Simulation summary

According to HSE06 with spin-orbit coupling, RbPb2BiSe4 (R-3m) has a theoretical band gap of 0.52 eV. According to r2SCAN, C2TaZr2 (C2/c) has a theoretical band gap of 0.00 eV. At the HSE06 level, InKP2 (P212121) shows a theoretical band gap of 1.76 eV. At the HSE06 level, IrOsSbTeSeS (P21) shows a theoretical band gap of 0.77 eV. According to r2SCAN, Sc2Be24C9N6 (P-31m) has a theoretical band gap of 0.99 eV. According to HSE06, AlLaO5Sr2 (Pbcm) has a theoretical band gap of 5.57 eV. At the HSE06 level, Al2Be6Ga8Mg3N16 (P-3m1) shows a theoretical band gap of 3.92 eV. At the HSE06 level, CrO6TeY (P-31c) shows a theoretical band gap of 4.48 eV. At the HSE06 level, C6Sc6U (R-3) shows a theoretical band gap of 1.30 eV. At the HSE06 level, Na2Si2O5 (P21/c) shows a theoretical band gap of 6.34 eV. According to PBEsol, Ti3Sn2B4 (P-3m1) has a theoretical band gap of 0.00 eV. According to r2SCAN, AsIr2Th (Cmcm) has a theoretical band gap of 0.00 eV. At the r2SCAN level, Co7Ge2 (Cmcm) shows a theoretical band gap of 0.00 eV. According to DD-r2SCANH with spin-orbit coupling, SbTe3Tl3 (P213) has a theoretical band gap of 0.86 eV. According to HSE06, Gd8O24V7 (P-1) has a theoretical band gap of 0.67 eV. At the HSE06 with spin-orbit coupling level, Cu2IBr (I-42d) shows a theoretical band gap of 2.32 eV. According to HSE06 with spin-orbit coupling, Cs3CaSn2Br9 (Ima2) has a theoretical band gap of 1.48 eV. At the r2SCAN level, C3N10Sc6 (C2/m) shows a theoretical band gap of 1.93 eV. At the QSGW level, alpha-lead(II) oxide (P4/nmm) shows a theoretical band gap of 2.75 eV. In the lab, it shows a band gap of 1.9 eV (tetragonal alpha-PbO, optical measurement). According to HSE06, Na2Ba4O5 (P-3m1) has a theoretical band gap of 3.64 eV. According to HSE06, Zn4AsS2Br (I-4) has a theoretical band gap of 2.64 eV. At the r2SCAN+rVV10 level, Al2LiNO2 (Cmc21) shows a theoretical band gap of 4.82 eV. At the r2SCAN level, rubidium triborate (P212121) shows a theoretical band gap of 6.23 eV. According to HSE06, AcInN2 (Pnma) has a theoretical band gap of 1.47 eV. According to HSE06, BaFO4PZn (P1) has a theoretical band gap of 6.32 eV. At the HSE06 level, AuNa5O3 (Ibam) shows a theoretical band gap of 3.33 eV. At the DD-r2SCANH with spin-orbit coupling level, NbO(AsO4) (Pnma) shows a theoretical band gap of 5.07 eV. According to r2SCAN, Co3Sc2Si5 (C2/c) has a theoretical band gap of 0.00 eV. According to r2SCAN+rVV10, ordered Mg0.25Zn0.75Te (P-43m) has a theoretical band gap of 1.91 eV. When Mg0.25Zn0.75Te (alloy, F-43m) is measured, the band gap is 2.4 eV (UV-vis-NIR transmittance). According to HSE06, Br19Cs18 (P2/m) has a theoretical band gap of 3.15 eV. According to HSEsol, BaCd18Se36Zn17 (I-4) has a theoretical band gap of 1.74 eV. According to HSE06, O4Se6Si5 (P42/m) has a theoretical band gap of 3.86 eV.